At the r2SCAN level, ScIr<sub>2</sub>In (Fm-3m, No. 225) shows a room-temperature resistivity of 8 μΩ·cm.
According to r2SCAN+rVV10, B<sub>2</sub>SO<sub>6</sub> (Ibam, No. 72) has a static dielectric constant of 9.
According to r2SCAN, Hf<sub>6</sub>Be<sub>22</sub>B (Fm-3m, No. 225) has a volume per atom of 11 Å^3/atom.
At the r2SCAN+rVV10 level, Cu2Au7HgAlO2 (P3m1) shows a magnetization M of 0.0 μB/atom.
According to BEEF-vdW, L12 YAl<sub>3</sub> has a volume per atom of 19 Å^3/atom.
According to r2SCAN+rVV10, Ba<sub>2</sub>GeP<sub>2</sub> (P2<sub>1</sub>/c, No. 14) has a calculated minimum vertical gap between the valence and conduction bands of 0.89 eV.
According to r2SCAN+rVV10, beta-BiI has a hole effective mass in the heaviest direction of 10.45 m_0, a VB1–VB2 splitting at the VBM of 0.50 eV, a minimum interband spacing to the next-higher band over near-edge electron states of 0.33 eV and a smallest energy separation to the next band among states near the valence band maximum of 0.31 eV.
According to r2SCAN, of the electrons alone, TlCa<sub>2</sub>SbTe<sub>4</sub> (Cmmm, No. 65) has an optical index n of 4.134 and a n<sub>max</sub> − n<sub>min</sub> of 0.292.
According to r2SCAN, Li5Cd3 (P63/mcm) has a solar absorptance of a flat surface of 17 %, a LSPR quality factor −ε′/ε″ (λ = 633 nm) of 2.29, a R at 633 nm of 84 %, a daylight transmittance at a film thickness of 10 nm of 39 %, a polarization contrast in reflectance at 633 nm of 5 points and a median-to-maximum ratio of the plasma frequencies along the three principal axes of 0.66.
According to HSE06, LiInSnO4 (Imma) has a magnetization M of 0.0 μB/atom.
At the r2SCAN level, CaMgNH (P3m1, No. 156) shows a magnetization M of 0.0 μB/atom.
At the r2SCAN level, HgSb<sub>2</sub>S<sub>4</sub> (C2/m, No. 12) shows a calculated band gap of 1.4 eV.
According to r2SCAN, InBi<sub>3</sub> (Im-3m, No. 229) has a magnetization M of 0.0 μB/atom.
According to HSE06, WMo<sub>2</sub>S<sub>6</sub> (Cm, No. 8) has a calculated band gap of 1.4 eV.
According to r2SCAN, shandite-type Ni3Pb2Se2 (R-3m) has a volume per atom of 19 Å^3/atom. Measurements on it find a volume of 18.59 Å³/atom (diffraction).
According to r2SCAN+rVV10, CsPb<sub>3</sub>LaTe<sub>5</sub> (R3m, No. 160) has a lowest optical phonon frequency at Γ of 24 cm⁻¹, a highest zone-centre phonon wavenumber with the longitudinal-optical (LO) correction of 158 cm⁻¹ and an average frequency ω<sub>avg</sub> of the polar lattice vibrations of 51 cm⁻¹.
At the HSE06 level, Sr<sub>2</sub>GeO<sub>4</sub> (I4/mmm, No. 139) shows a calculated minimum vertical gap between the valence and conduction bands of 5.07 eV, a crystallographic density D<sub>x</sub> of 5.72 g cm⁻³ and a decomposition energy (negative if stable) of 91 meV per atom.
At the PET-OMAD, quasi-harmonic to first order (on a structure that the potential relaxed and DFT didn't) level, CaPdAs (P-62m, No. 189) shows an α<sub>L</sub> (directional avg., 300 K, ML potential) of 15.9 10⁻⁶/K, a thermodynamic Grüneisen parameter at 300 K computed with a machine-learned interatomic potential of 1.97, an α<sub>a</sub>(300 K) from a machine-learned interatomic potential of 12.8 10⁻⁶/K, an α<sub>b</sub> (300 K, MLIP) of 12.8 10⁻⁶/K and a linear thermal expansion coefficient α<sub>c</sub> at 300 K calculated with a machine learning interatomic potential of 22.1 10⁻⁶/K.
According to r2SCAN+rVV10, Cu2MoSe4 (I-42m) has an enthalpy of formation of -0.4 eV atom⁻¹.
According to r2SCAN, α-CaSiO<sub>3</sub> (C2/c, No. 15) has a static dielectric constant of 9. Experimentally, CaSiO3 (wollastonite, P-1) has a static permittivity of 6 (at 10 kHz).
At the r2SCAN level, Ba3SrTi3GeO12 (P21) shows an enthalpy of formation of -3.2 eV atom⁻¹.
At the r2SCAN level, CdSnS2 (R-3m) shows a volume per atom of 22 Å^3/atom.
At the r2SCAN level, NiPdZn<sub>2</sub> (Pmmm, No. 47) shows a magnetization M of 0.0 μB/atom.
At the HSE06 level, CsInO<sub>2</sub> (R-3m, No. 166) shows a calculated band gap of 3.6 eV.
At the r2SCAN level, ThCo<sub>2</sub>Ge<sub>2</sub> (P4/nmm, No. 129) shows a magnetization M of 0.0 μB/atom.
At the the Bethe-Salpeter equation (on r2SCAN's bands) level, Si<sub>3</sub>P<sub>2</sub>S<sub>7</sub> (C2, No. 5) shows a BSE binding energy of the lowest singlet exciton of 0.775 eV and an E(S<sub>1</sub>) − E(T<sub>1</sub>) of 371.5 meV.
According to r2SCAN, LiTaN2 (I41/amd) has a volume per atom of 10 Å^3/atom.
According to r2SCAN+rVV10, NbSi<sub>2</sub>P<sub>4</sub>H (P6<sub>3</sub>/mmc, No. 194) (remark: without LO-TO splitting) has a highest Γ-point phonon frequency of 1095 cm⁻¹.
According to r2SCAN, ScRu<sub>2</sub>Al (P4/mmm, No. 123) has an enthalpy of formation of -0.6 eV atom⁻¹.
According to PBEsol, TlPaO<sub>4</sub> (P4/nbm, No. 125) has an enthalpy of formation of -2.4 eV atom⁻¹.
According to PBEsol, GeSb (Fm-3m, No. 225) has a volume per atom of 24 Å^3/atom.
At the r2SCAN level, AgBiO<sub>3</sub> (R-3, No. 148) shows a magnetization M of 0.0 μB/atom.